Calculated properties

## orthorhombic VInO4 (Pnc2, No. 30), (110) slab
r²SCAN results
surface energy: 1.0 J/m2

## BaIn2BiSb (P2/m)
HSE06 with spin-orbit coupling results
HSE06+SOC band gap: 0.20 eV
E_inv (HSE06, negative for inverted bands): 0.22 eV

## cubic Co4CaO8 (F-43m, No. 216), spin polarisation off
r²SCAN results
formation energy: -1.4 eV atom⁻¹

## cubic AlIrZrMg (F-43m, No. 216), (110) slab
r²SCAN results
E_vac − EF: 3.8 eV

## SrMg4 (P4/nmm), no spin
r²SCAN results
atomic volume: 29 Å³/atom
observed: SrMg4 (P63/mmc): volume = 30.15 Å³/atom (diffraction)

## MgCoCuZn2As3 (P1)
the learned potential PET-OMATPES, at its own relaxed structure and not DFT's results
MLIP-relaxed volume: 16.82 Å³/atom
E_f (MLIP energies, MLIP-relaxed geometries): -0.220 eV atom⁻¹
ML-potential decomposition energy (negative if stable, all structures relaxed with the same potential): 120 meV/atom

## orthorhombic Ti2Si5 (Cmcm, No. 63)
r²SCAN results
total magnetic moment per atom: 0.0 μ_B/atom

## monoclinic WRu2O7 (P21/c, No. 14)
r2SCAN+rVV10 results
total magnetic moment per atom: 0.0 μ_B/atom

## cubic V3ZnO4 (Pm-3m, No. 221)
HSE results
total magnetic moment per atom: 0.0 μ_B/atom

## monoclinic SnIn10S14 (Pm, No. 6)
derived from the RPA on formation and cohesion (on r2SCAN's orbitals) results
random-phase approximation (RPA) formation energy E_f normalized per S atom: -1.23 eV

## CuHf2O5 (P-1)
r²SCAN results
atomic volume: 13 Å³/atom

## TaMoSe4 (Pmmn), no spin
r2SCAN+rVV10 results
atomic volume: 21 Å³/atom

## monoclinic Al2Ag3La3 (P21/m, No. 11)
r²SCAN results
remark: the magnetic order is undecided
total magnetic moment per atom: 0.0 μ_B/atom

## monoclinic SnGaTi (P2, No. 3)
r²SCAN results
calculated band gap: 0.0 eV

## orthorhombic AlTiSc2 (Cmcm, No. 63)
r²SCAN results
remark: the magnetic order is undecided
maximum local moment m_max: 1.08 Bohr magnetons
μ_0M_s: 0.00 T
absolute DOS spin polarization at EF: 0.00 %

## trigonal TiCaC (P-3m1, No. 164)
r²SCAN results
atomic volume: 18 Å³/atom

## orthorhombic RhCa2Si (Amm2, No. 38)
r²SCAN results
atomic volume: 24 Å³/atom

## Ti2TaVN6 (Ibca), no spin
r²SCAN results
atomic volume: 11 Å³/atom

## orthorhombic AlIn2FeO6 (Ibca, No. 73)
r2SCAN+U results
atomic volume: 11 Å³/atom

## Heusler MnRh2Ge, (110) slab
r²SCAN results
E_vac − EF: 4.7 eV

## cubic PtPdCo6 (Fm-3m, No. 225), (111) slab
r²SCAN results
surface energy: 2.0 J/m2

## triclinic VPd2LaO6 (P-1, No. 2)
r²SCAN results
calculated band gap: 0.2 eV

## monoclinic Sc2PdBaO6 (P21/c, No. 14)
r2SCAN+rVV10 results
density: 5.25 g cm⁻³
E_hull (compound itself excluded from the hull): 76 meV/atom
cohesion energy: 5.96 eV atom⁻¹

## tetragonal Co5SiB2 (I4/mcm, No. 140), (111) slab
r²SCAN results
surface energy: 2.5 J/m2